Computed values

We ran PET-OMat-S (machine-learned potential) on LaKSSe (R3m) and found that its atomic volume is 31 Å³/atom.
We ran OFR2 on Mn8B3C (P422) and found that its atomic volume is 8 Å³/atom.
When GeSi5 (P3m1) (-1.5% biaxial strain in the (0001) plane) is calculated with LDA, the atomic volume is 20 Å³/atom.
We ran PBEsol on Al2CaC2 (P-3m1) and found that its atomic volume is 13 Å³/atom.
We ran r2SCAN+rVV10 on InZr4AgC2 (P-6m2) and found that its atomic volume is 18 Å³/atom.
When FeSc3O (Pm-3m) (under biaxial strain of -1% in the (111) plane) is calculated with r2SCAN+rVV10, the atomic volume is 16 Å³/atom.
When TaNbP4 (P1) is calculated with r2SCAN, the atomic volume is 16 Å³/atom.
When ordered In0.25Ga0.75As0.5Sb0.5 (Amm2) (under 2 GPa pressure) is calculated with PET-OMAD-S (machine-learned potential), the atomic volume is 26 Å³/atom.
When TaCs3SeTe3 (R3m) is calculated with PET-OMat-S (machine-learned potential), the atomic volume is 49 Å³/atom.
We ran HSE06 on ZrGeO4 (zirconium germanate) (Cmmm) (under 2 GPa pressure) and found that its atomic volume is 11 Å³/atom. In experiments on ZrGeO4 (I41/a) at ambient pressure, the volume is 10.41 Å³/atom (diffraction).
We ran PBEsol on TiAg3NaS4 (P-43m) and found that its atomic volume is 23 Å³/atom.
When RbLi2Sb (R3m) is calculated with r2SCAN, the atomic volume is 33 Å³/atom.
When V2AlC MAX phase (P63/mmc) (-0.5% biaxial strain in the (10-10) plane) is calculated with PET-OMAD-S (machine-learned potential), the atomic volume is 12 Å³/atom.
We ran PET-OMAD-S (machine-learned potential) on SnGe (F-43m) (at 2 GPa) and found that its atomic volume is 27 Å³/atom.
When CuAuBr6 (R-3) is calculated with LDA, the atomic volume is 24 Å³/atom.
We ran HSE06 on Cr4Mg (I4/m) and found that its atomic volume is 12 Å³/atom.
When 2H-CuAlO2 (P63/mmc) (+0.8% biaxial strain in the (10-10) plane) is calculated with r2SCAN, the atomic volume is 10 Å³/atom. In experiments on unstrained CuAlO2 (P63/mmc), the volume is 9.99 Å³/atom (diffraction).
We ran r2SCAN on Li2O (lithia) (Fm-3m) and found that its atomic volume is 8 Å³/atom. When Li2O (Fm-3m) is measured, the volume is 8.22 Å³/atom (diffraction).
We ran PET-MAD-S 1.6 (machine-learned potential) on GaIn3N3Sb (Pm) and found that its atomic volume is 19 Å³/atom.
We ran MACE-MPA-0 (machine-learned potential) on BaZrP2O8 (P-3m1) and found that its atomic volume is 16 Å³/atom.
When PbGe2Si5 (I-42m) is calculated with PET-OMAD-S (machine-learned potential), the atomic volume is 23 Å³/atom.
When Ni2TiCa (P4/mmm) is calculated with LDA, the atomic volume is 15 Å³/atom.
When Rb2N3I (P4/mbm) is calculated with SevenNet-l3i5 (machine-learned potential), the atomic volume is 28 Å³/atom.
We ran HISS on RhMoNb6 (Cmmm) and found that its atomic volume is 17 Å³/atom.
When Hf2CdCaO6 (Imm2) is calculated with MACE-MPA-0 (machine-learned potential), the atomic volume is 13 Å³/atom.
When BaCaH2O2At2 (Cm) is calculated with PET-MAD-S 1.6+D3(BJ) (machine-learned potential), the atomic volume is 25 Å³/atom.
We ran PBEsol on zinc-blende GaSb (F-43m) (-1.2% biaxial strain in the (111) plane) and found that its atomic volume is 28 Å³/atom.
When Ru2CaGeAs (I4mm) is calculated with SCAN+rVV10, the atomic volume is 18 Å³/atom.
We ran HSE06 on AlGa5P2As4 (R3) and found that its atomic volume is 22 Å³/atom.
We ran PBEsol on ScHf2Rh3 (P4/mmm) and found that its atomic volume is 17 Å³/atom.
We ran PBEsol on ordered BeSe0.75S0.25 (Amm2) and found that its atomic volume is 17 Å³/atom.
We ran optB86b-vdW on TaCoRh (C2/m) and found that its atomic volume is 14 Å³/atom.